Sr4BaO5 (I4/mmm) was studied in r2SCAN (remark: without LO-TO splitting), where its ω_max(Γ) equals 448 cm⁻¹. Within r2SCAN, As3 In6 P2 Sb1 (P-4m2, tetragonal) (remark: without LO-TO splitting) is found to have an ω_max(Γ) of 310 cm⁻¹. L21 TiCu2Al (biaxial ε∥ = -1%, (110) plane) was studied in HISS (remark: without LO-TO splitting), where its ω_max(Γ) equals 314 cm⁻¹. AcScTeO6 (P312) (+2% uniaxial strain along [0001]) was studied in HSE06 (remark: without LO-TO splitting), where its ω_max(Γ) equals 714 cm⁻¹. Cd4 S5 Sn1 (I4/mmm, tetragonal) was studied in PBEsol (remark: without LO-TO splitting), where its ω_max(Γ) equals 262 cm⁻¹. Cs2CaMnBr6 (P-3m1) was studied in HSE06 (remark: without LO-TO splitting), where its ω_max(Γ) equals 250 cm⁻¹. Within PBEsol, Lu2Mn3NiGe4 (C222) (remark: without LO-TO splitting) is found to have an ω_max(Γ) of 331 cm⁻¹. Ag2 Cu1 Mg1 (I4/mmm, tetragonal) (+2.4% biaxial strain parallel to (110), zero out-of-plane strain) was studied in EAM (force field) (remark: without LO-TO splitting), where its ω_max(Γ) equals 286 cm⁻¹. Within PBEsol, B1 P2 Ru3 Sc3 (P-62m, hexagonal) (remark: without LO-TO splitting) is found to have an ω_max(Γ) of 475 cm⁻¹. Within PET-MAD-S 1.6 (machine-learned potential), Al1 Ir1 Pd1 Zr1 (F-43m, cubic) (remark: without LO-TO splitting) is found to have an ω_max(Γ) of 259 cm⁻¹. ordered HgSe0.4Te0.6 (R3m, rhombohedral) was studied in SevenNet-l3i5 (machine-learned potential) (remark: without LO-TO splitting), where its ω_max(Γ) equals 156 cm⁻¹. Within HSE06, cinnabar-type CdTe (P3121, trigonal) (remark: without LO-TO splitting) is found to have an ω_max(Γ) of 161 cm⁻¹. Experiment gives CdTe (F-43m) a highest zone-centre phonon of 141 cm⁻¹ (Raman scattering).